DFT results

Al-site Mn (MnAl) (next to 1 C and 3 N) in Al$_{8}$C$_{3}$N$_{4}$ (R$\bar{3}$m, no. 166) (1 in 24) was studied in r2SCAN+rVV10, where its density of states within about 0.4 eV of the Fermi level equals 0.109 states/eV per atom, its spin polarisation near the Fermi level equals 44.95 % and its largest spin moment on one atom equals 3.457 μB. Within DFT (r2SCAN), Fe2CoPt (I-4m2) (remark: without LO-TO splitting) is found to have a highest zone-center phonon frequency of 283 cm⁻¹. Within hybrid DFT (HSE06), the (11$\bar{2}$0) Nb$_{4}$AgSnC$_{2}$ surface (P$\bar{6}$m2, no. 187) (4.8 Å film) is found to have a theoretical band gap of 0.00 eV. the (11$\bar{2}$0) ordered Rb$_{0.5}$Na$_{0.5}$HgBr$_{3}$ surface (R$\bar{3}$, no. 148) (10.7 Å film) was studied in DFT (LDA), where its electron affinity equals 4.36 eV. Within DFT-PBEsol, MgHfZn$_{2}$ (P4/mmm, no. 123) is found to have a theoretical band gap of 0.00 eV. A neutral vacancy on the Ge sublattice (VGe) (site 4 of 5) in SnGe$_{11}$ (C222, no. 21) (24-atom cell) was studied in GFN1-xTB (tight binding), where its density of states within about 0.4 eV of the Fermi level equals 0.363 states/eV per atom. Experiment gives undoped Lu2Si2O7 (C2/m) an optical gap of 7.15 eV (10 K, exciton peak in synchrotron VUV luminescence excitation). Within r2SCAN+rVV10, Nb substituting for Si in Lu2Si2O7 (C2/m) (1 in 6) is found to have a theoretical widest gap near the Fermi level of 4.014 eV and a theoretical gap between filled and empty levels of 0.839 eV. Na$_{2}$HgF$_{4}$ (C2/m, no. 12) was studied in DFT (r2SCAN), where its volume equals 14.8 Å³ per atom. MgZrNi$_{2}$ (Fm$\bar{3}$m, no. 225) was studied in DFT (r2SCAN), where its formation energy equals -0.33 eV per atom. Within r2SCAN+SOC, the (100) V$_{3}$PtN surface (C2/m, no. 12) (13.2 Å film) (remark: doubtful: it includes the strain energy of another functional's geometry) is found to have a surface energy of 2.67 J/m². Cr-site Pt (PtCr) in KCrO$_{2}$ (C2/m, no. 12) (1 in 8) was studied in DFT (r2SCAN), where its largest spin moment on one atom equals 2.863 μB. Within optB88-vdW, the (100) surface of Ba2TiSe4 (I4/mmm) (4.9 Å film) is found to have an electron affinity of 3.68 eV. Within DFT (r2SCAN), the (100) RuIr$_{5}$ surface (Cmmm, no. 65) (7.6 Å film) is found to have a mean distance to the nearest neighbour of 2.608 Å, a distance between the film's outermost nuclei of 5.596 Å and a shortest distance between two atoms of 2.579 Å. the (010) NbW$_{3}$Mo$_{8}$ surface (Cmmm, no. 65) (14.1 Å film) was studied in BEEF-vdW (remark: doubtful: it includes the strain energy of another functional's geometry), where its surface energy equals 3.53 J/m². A neutral P vacancy in CsRbAuP (P21/m) (32-atom cell, from the pure elements) was studied in hybrid DFT (HSE06) (remark: doubtful: it includes the strain energy of another functional's geometry), where its formation energy equals 2.95 eV. Within r2SCAN+D3(BJ), Zr$_{3}$NbSe$_{8}$ (R$\bar{3}$m, no. 166) is found to have a lattice constant a of 7.412 Å, a lattice constant c of 18.99 Å, a density of 5.503 g/cm³, a mean distance to the nearest neighbour of 2.643 Å and a mean spacing of the layers of 6.331 Å. Within hybrid DFT (HSE06), the (001) ordered Mg$_{0.5}$Zn$_{0.5}$SiO$_{3}$ surface (C2/c, no. 15) (7.4 Å film) is found to have an ionization potential of 7.30 eV. Within DFT (r2SCAN), Yb$_{5}$Cu$_{2}$Cd (I4/mcm, no. 140) is found to have a lattice constant a of 7.687 Å and a lattice constant c of 13.98 Å. CoCu3Al4 (P4/mmm) was studied in WC (remark: doubtful: it includes the strain energy of another functional's geometry), where its formation energy equals -0.27 eV per atom. A neutral In-on-Ag antisite (next to 12 Ag) in Au3Ag5In4 (P3m1) (48-atom cell) was studied in DFT-PBEsol, where its density of states within about 0.4 eV of the Fermi level equals 0.324 states/eV per atom. S-site Sb (SbS) in ordered NaAlS$_{0.5}$Se$_{1.5}$ (C2, no. 5) (1 in 6) was studied in DFT (r2SCAN), where its lattice constant a equals 11.49 Å, its lattice constant b equals 6.592 Å, its lattice constant c equals 6.534 Å, its mean distance from the doped site to its 2 nearest neighbours equals 2.626 Å and its change in volume per atom equals 1.558 %. Within PBEsol+DMFT, FeCo$_{4}$Ga$_{3}$ (P4/mmm, no. 123) is found to have a largest lasting moment of a d shell in the paramagnet of 2.557 μB and a largest instantaneous moment of a d shell of 2.771 μB. Within DFT (r2SCAN), the (110) Fe$_{2}$CoPd$_{3}$ surface (P4/mmm, no. 123) (7.5 Å film) is found to have a net magnetic moment of 1.60 μB per atom. Hf$_{3}$V$_{2}$Se$_{9}$Te (P3m1, no. 156) was studied in HSE03, where its largest spin moment on one atom equals 1.768 μB. Cr-site Mn (MnCr) in CrRhPtPd (P4mm, no. 99) (1 in 8) was studied in DFT-PBEsol, where its density of states within about 0.4 eV of the Fermi level equals 0.955 states/eV per atom, its spin polarisation near the Fermi level equals -1.78 %, its net spin moment of the cell equals 0.771 μB and its largest spin moment on one atom equals 2.571 μB. the (100) CaMgGa$_{3}$ surface (I$\bar{4}$m2, no. 119) (6.3 Å film) was studied in hybrid DFT (HSE06), where its theoretical band gap equals 0.00 eV. SnGe$_{2}$C$_{3}$Si$_{2}$ (P1, no. 1) was studied in DFT (LDA), where its energy of mixing from SnGe5Si2 and SnC5Si2 in the I-4 structure equals 81.97 meV/atom. Within DFT-PBEsol, MgY$_{2}$Pd$_{3}$ (P4/mmm, no. 123) is found to have an elastic constant C33 of 153.1 GPa, an elastic constant C44 of 38.50 GPa, a Poisson's ratio (Hill average) of 0.337, a longitudinal speed of sound in a polycrystal of 4.436 km/s, a transverse speed of sound in a polycrystal of 2.198 km/s and an elastic Debye temperature of 274.7 K. Within DFT (r2SCAN), Cl-site Se (SeCl) in a sheet of CoO$_{8}$Cl$_{2}$ (1 in 6) (remark: doubtful) is found to have a work function of 7.71 eV. Within DFT-PBEsol, SrAs$_{2}$Se$_{2}$S$_{2}$ (P1, no. 1) is found to have a bulk modulus of 21 GPa. Within DFT-PBEsol, S-site F (FS) (next to 2 Hf and 1 Zr) in a sheet of ordered Hf$_{0.5}$Zr$_{0.5}$SSe (1 in 12) (remark: doubtful) is found to have a work function of 5.07 eV. La$_{3}$GaSi (P2$_{1}$/m, no. 11) was studied in MS1, where its theoretical band gap equals 0.00 eV.